Computed values

According to DFT (LDA), tetragonal Ta4MnP (space group P4/mcc) (remark: doubtful: it includes the strain energy of another functional's geometry) has an E_form of -0.38 eV per atom.

At the DFT-HSE06 level, hexagonal BaAg2 (space group P6/mmm) (remark: doubtful: it includes the strain energy of another functional's geometry) shows an E_form of -0.28 eV per atom.

According to DFT-r2SCAN, hexagonal PuSn2 (space group P6/mmm) has an E_form of -0.33 eV per atom.

At the DFT (LDA) level, monoclinic MgCdScN (space group P2/c) (m/n superlattice, m = 2, n = 2) (remark: doubtful: it includes the strain energy of another functional's geometry) shows an E_form of -0.21 eV per atom.

At the DFT-r2SCAN level, orthorhombic GdScCu4 (space group Pmma) (m/n superlattice, m = 1, n = 1) shows an E_form of -0.21 eV per atom.

According to PET-OMat-S (machine-learned potential), orthorhombic BaAg2ZnSi (space group Imm2) has an E_form of -0.16 eV per atom.

According to DFT-HSE06, tetragonal ordered Ba0.25Sr0.75InAs0.5P0.5 (space group I4mm) (m/n superlattice, m = 1, n = 1) has an E_form of -0.79 eV per atom.

At the DFT-PBEsol level, orthorhombic Fe2Pd3Au (space group Cmmm) shows an E_form of -0.04 eV per atom.

At the DFT-HSE06 level, tetragonal ordered FeCo2Al0.5Ga0.5 (space group P4/mmm) (m/n superlattice, m = 1, n = 1) (remark: doubtful: it includes the strain energy of another functional's geometry) shows an E_form of -0.40 eV per atom.

According to DFT-PBEsol, tetragonal CdTiGa2 (space group P4/mmm) has an E_form of -0.28 eV per atom.

At the DFT-r2SCAN level, chalcopyrite magnesium silicon arsenide shows an E_form of -0.42 eV per atom.

According to DFT (LDA), monoclinic ZrTa2MoS8 (space group Cm) (remark: doubtful: it includes the strain energy of another functional's geometry) has an E_form of -1.38 eV per atom.

According to DFT-HSE06, monoclinic ordered LuTa0.5Nb0.5O4 (space group C2) (m/n superlattice, m = 1, n = 1) has an E_form of -3.31 eV per atom.

At the PET-OMat-S (machine-learned potential) level, orthorhombic BeMgCdSSe2 (space group Pmm2) (m/n superlattice, m = 1, n = 1) shows an E_form of -0.86 eV per atom.

According to HSE06+D3(BJ), monoclinic ordered Hf0.25Zr0.25Ti0.5Te2 (space group P2_1/m) (m/n superlattice, m = 2, n = 2) (remark: doubtful: it includes the strain energy of another functional's geometry) has an E_form of -0.88 eV per atom.

At the DFT-r2SCAN level, A15 Ta3Pt shows an E_form of -0.46 eV per atom.

At the DFT-HSE06 level, fluorite-type tin dioxide (space group Fm-3m) shows an E_form of -1.38 eV per atom. As measured, SnO2 (tetragonal, P42/mnm) has a formation enthalpy of -577.6 kJ/mol (298.15 K).

According to MACE-MPA-0 (machine-learned potential), Sc6In2CN (space group P4/mmm) (2 + 2 superlattice) has an E_form of -0.92 eV per atom.

At the MACE-MPA-0+D3(BJ) (machine-learned potential) level, tetragonal ordered Sn0.5Ge0.5Se2 (space group I-4) (m/n superlattice, m = 3, n = 3) shows an E_form of -0.30 eV per atom.

According to r2SCAN+D4, tetragonal CsAuS2 (space group P4/mbm) (remark: doubtful: it includes the strain energy of another functional's geometry) has an E_form of -0.74 eV per atom.

At the DFT-HSE06 level, tetragonal Zr2WAu (space group P4/mmm) (remark: doubtful: it includes the strain energy of another functional's geometry) shows an E_form of -0.23 eV per atom.

According to DFT-HSE06, monoclinic MnCoFe6Pd2Ni2 (space group Pm) (m/n superlattice, m = 2, n = 2) (remark: doubtful: it includes the strain energy of another functional's geometry) has an E_form of -0.03 eV per atom.

At the rMS-RPBEl level, rhombohedral ordered Hf2In0.5Ga0.5C (space group R-3m) (m/n superlattice, m = 1, n = 1) (remark: doubtful: it includes the strain energy of another functional's geometry) shows an E_form of -0.77 eV per atom.

At the DFT-r2SCAN level, monoclinic ordered Sc0.5Al0.25Ga0.25N (space group Pm) (m/n superlattice, m = 3, n = 3) shows an E_form of -1.50 eV per atom.

According to DFT-PBEsol, orthorhombic RuBC (space group Pmm2) (m/n superlattice, m = 1, n = 1) has an E_form of 0.36 eV per atom.

According to RPA@r2SCAN, Pd3Pb (space group Pm-3m) has an E_form of -0.36 eV per atom. In the lab, it shows a formation enthalpy of -118 kJ/mol (give or take 0.032, by direct synthesis calorimetry).

According to r2SCAN-L, hexagonal Mg4NiPdAl2 (space group P-6m2) (m/n superlattice, m = 3, n = 3) (remark: doubtful: it includes the strain energy of another functional's geometry) has an E_form of -0.36 eV per atom.

According to DFT-r2SCAN, trigonal GdLuO3 (space group P3m1) (m/n superlattice, m = 1, n = 1) has an E_form of -3.77 eV per atom.

According to DFT-PBEsol, full-Heusler TiCo2Sn has an E_form of -0.42 eV per atom. Measurements on it find a formation enthalpy of -0.398 eV/atom (powder, 298 K, high-temperature direct synthesis calorimetry).

At the DFT-r2SCAN level, zircon gadolinium vanadate shows an E_form of -3.29 eV per atom.

According to MACE-MPA-0 (machine-learned potential), tetragonal Zr8FeNiCo2 (space group P422) (m/n superlattice, m = 1, n = 1) has an E_form of -0.25 eV per atom.

According to PET-OMat-S (machine-learned potential), orthorhombic ordered Cd0.5Hg0.5Ru2P (space group Amm2) (m/n superlattice, m = 1, n = 1) has an E_form of -0.20 eV per atom.